Y₂AlSi₂ in No. 71, uniaxial ε_[010] = +4.5%, ε⊥ = 0 by r2SCAN meta-GGA -> mean distance to the nearest neighbour 2.735 Å, shortest distance from Al to its first shell of neighbours 2.681 Å, longest distance from Al to its first shell of neighbours 2.681 Å
tetragonal BaTiO3 in P4mm by DFT (PBE) -> mean electronic relative permittivity 6.350, long-wavelength refractive index (mean over directions) 2.520, birefringence (extraordinary less ordinary index) -0.077; vs expt.: electronic permittivity 5.8 (from n squared), refractive index 2.4 (average), size of the birefringence 0.055 (tetragonal, single crystal, at 589 nm, 298 K)
HfNbCSi in No. 160 by PET-MAD-S 1.6 (machine-learned potential) -> energy of formation -0.67 eV/atom
WO₃ in No. 221, [110] axis strained uniaxially by -3% by GW (G0W0 from PBE) -> calculated smallest direct gap 2.018 eV; vs expt.: unstrained WO3 (P21/c): smallest direct gap 3.5 eV (direct optical gap, photoelectrochemical)
HfPtSe₄ in No. 12 by r²SCAN+rVV10 -> volume 23.9 Å³/atom
beta-Ga2O3 in C2/m by DFT (PBEsol) -> shear modulus (Hill average) 72.87 GPa, Young's modulus (Hill average) 191.2 GPa; vs expt.: shear modulus 88 GPa (β, 298 K, Voigt average of measured single-crystal stiffnesses), Young's modulus 209.3 GPa (single crystal, resonant ultrasound spectroscopy)
Ba2SrMn6O15 in C2/m by PBE+U -> lattice constant a 16.69 Å, lattice constant b 3.900 Å, lattice constant c 9.232 Å, β of the conventional cell 103.7 °
RbScHf₂O₆ in No. 38 by r2SCAN meta-GGA (remark: doubtful) -> mean electron mass 2.01 m_e
TiSSe, free-standing 2D crystal, fixed MoSSe cell by r2SCAN meta-GGA -> density of states within about 0.2 eV of the Fermi level 0.310 states/eV per atom
ordered Hf₀.₅Ti₀.₅S₂ in No. 164 by r²SCAN+D3(BJ) -> calculated band gap 0.56 eV
Gd₄Ir₆RhGe₆ in No. 229 by PBE+U -> volume 17.9 Å³/atom
La₂YAl₃O₉ in No. 164 by MACE-MPA-0 (machine-learned potential) -> volume 10.8 Å³/atom
B2 FeCo in No. 221 by PET-OMat-S (machine-learned potential) -> longitudinal speed of sound in a polycrystal 5.843 km/s, transverse speed of sound in a polycrystal 3.078 km/s, elastic Debye temperature 454.3 K
CdHgSSe in No. 156, uniaxial ε_[11-20] = +1.5%, ε⊥ = 0 by DFT-LDA -> energy relative to the unstrained cell 1.644 meV/atom, uniaxial stress, positive in tension 1.332 GPa
ordered CdS₀.₅Se₀.₅ in No. 160, at a pressure of 3 GPa by Stillinger-Weber (force field) -> volume 25.0 Å³/atom
TiMnB in No. 69 by PET-OMat-S (machine-learned potential) -> lowest optical phonon at the zone centre (negative if imaginary) -263.4 cm⁻¹
CaZnCl₄, free-standing 2D crystal by DFT (PBEsol) -> electron affinity 3.69 eV
NaAg4Sb2 in R-3m by PET-MAD-S 1.6 (machine-learned potential) -> volume 22.4 Å³/atom
carobbiite (KF), at a pressure of 7.5 GPa by r2SCAN meta-GGA (remark: doubtful) -> hole mass (harmonic mean over directions) 2.408 m_e
Ru₃Ga₄ in No. 12 by DFT (PBEsol) -> density of states within about 0.2 eV of the Fermi level 0.748 states/eV per atom, shear modulus (Hill average) 38.25 GPa, Young's modulus (Hill average) 105.0 GPa
GeSiO4 in Cmmm by SevenNet-0 (machine-learned potential) -> volume 8.9 Å³/atom
ordered Mo₀.₅W₀.₅O₃ in No. 99 by DFT (PBE) -> lattice constant a 5.331 Å, lattice constant c 4.065 Å, density 5.401 g/cm³, mean distance to the nearest neighbour 1.821 Å, shortest distance from O to its first shell of neighbours 1.714 Å, longest distance from O to its first shell of neighbours 1.913 Å
Sn₂Ge₃C₃ in No. 156 by LAK -> density of states within about 0.2 eV of the Fermi level 0.071 states/eV per atom
Ta₃VC₄ in No. 11 by SevenNet-0 (machine-learned potential) -> volume 10.7 Å³/atom
ordered InAs₀.₂Sb₀.₈ in No. 160 by TPSS (remark: doubtful: it includes the strain energy of another functional's geometry) -> energy of formation -0.08 eV/atom
antifluorite K2O in Fm-3m, +0.8% uniaxial strain along [111] by DFT-LDA -> lowest optical phonon at the zone centre (negative if imaginary) 163.2 cm⁻¹
Mg₂CdHg₃O₆ in No. 146, (0001) biaxial strain, ε = +2% by PBE+D4 (remark: doubtful: it includes the strain energy of another functional's geometry) -> energy relative to the unstrained cell 1.272 meV/atom
LaYS3 in P3m1 by DFT (PBE) -> lattice constant a 4.523 Å, lattice constant c 7.111 Å, density 4.271 g/cm³, mean distance to the nearest neighbour 2.795 Å, shortest distance from S to its first shell of neighbours 2.685 Å, longest distance from S to its first shell of neighbours 3.712 Å
rhombohedral Sb in No. 166, initial space group R-3m by DFT-LDA (remark: doubtful) -> density of states within about 0.4 eV of the Fermi level 0.205 states/eV per atom
In₂Al₂Sb₃As in No. 160 by PET-OMAD-S (machine-learned potential) -> elastic constant C44 20.54 GPa
ordered Mg₀.₅Zn₀.₅O in No. 156 by rigid-ion Morse (force field) -> energy relative to the Cm structure 0.41 meV/atom
MoReS₃Se in No. 156 by HSE06 hybrid DFT -> net moment 0.06 μB/atom